Computed values

YB6 (Pm-3m, No. 221), Br atom occupying a B lattice site (Br_B), 1 in 24
functional: r2SCAN
density of states within about 0.4 eV of the Fermi level: 0.097 states/eV per atom

Ag3PO4 (R3c, No. 161)
functional: PBEsol
lattice constant a: 8.387 Å
lattice constant c: 10.62 Å

(11-20)-oriented Ga4BAs3Sb2 surface (R3m, No. 160), 4.0 Å film
functional: vdW-DF3-opt2
ionization potential: 5.29 eV

wurtz-stannite Ag2CdSiS4
functional: vdW-DF2
theoretical widest gap near the Fermi level: 1.242 eV
theoretical gap between filled and empty levels: 1.242 eV
measured: band gap 2.56 eV (powder, diffuse reflectance)

Al5Sb3Te3 (Pmm2, No. 25), neutral Sb vacancy (V_Sb) (site 2 of 2), 44-atom cell, from the pure elements
functional: PBEsol
formation energy: 3.34 eV

Zr3Ti3Ge2Si (P-62m)
functional: r2SCAN
density of states within about 0.2 eV of the Fermi level: 0.562 states/eV per atom

BaMo2F8 (Immm), neutral F vacancy (site 1 of 3), 33-atom cell
functional: HISS
remark: not the ground state
theoretical widest gap near the Fermi level: 2.956 eV
theoretical gap between filled and empty levels: 2.956 eV
net spin moment of the cell: 19 μB
largest spin moment on one atom: 2.081 μB

SnGe3Si12 (Cm), neutral Sn-on-Ge antisite (site 3 of 3), 48-atom cell, from the pure elements
functional: BEEF-vdW
remark: doubtful: it includes the strain energy of another functional's geometry
formation energy: 0.67 eV

PdTeI (P42/mmc)
functional: PBEsol
remark: doubtful
density of states within about 0.4 eV of the Fermi level: 0.407 states/eV per atom

Mo2AlC (R3m)
functional: PBEsol
formation energy: -0.21 eV per atom

CaF2 (Fm-3m)
functional: B3LYP
theoretical widest gap near the Fermi level: 9.695 eV
theoretical gap between filled and empty levels: 9.695 eV
measured: band gap 12.5 eV

Ca3Pd4Al4 (I-42m, No. 121), neutral Ca vacancy (V_Ca) (site 2 of 2), 33-atom cell, from the pure elements
functional: HSE06
remark: doubtful: it includes the strain energy of another functional's geometry
formation energy: 2.69 eV

HfFeCoGa (F-43m, No. 216), Sn atom occupying a Ga lattice site (Sn_Ga), 1 in 8
functional: LDA
density of states within about 0.4 eV of the Fermi level: 0.594 states/eV per atom

Ca4PbTe5 (I4/mmm, No. 139)
functional: vdW-DF3-opt2
remark: doubtful: it includes the strain energy of another functional's geometry
formation energy: -1.44 eV per atom

NbRh7 (Fm-3m), neutral Nb-on-Rh antisite (next to 12 Rh), 32-atom cell, Nb-rich
functional: HSE06
remark: doubtful: it includes the strain energy of another functional's geometry
formation energy: -3.09 eV

Sr2Cu4GaSn3 (P-4m2, No. 115), neutral Ga-on-Sn antisite (Ga_Sn) (4-fold site), 30-atom cell, from the pure elements
functional: HSE06
remark: doubtful: it includes the strain energy of another functional's geometry
formation energy: 0.08 eV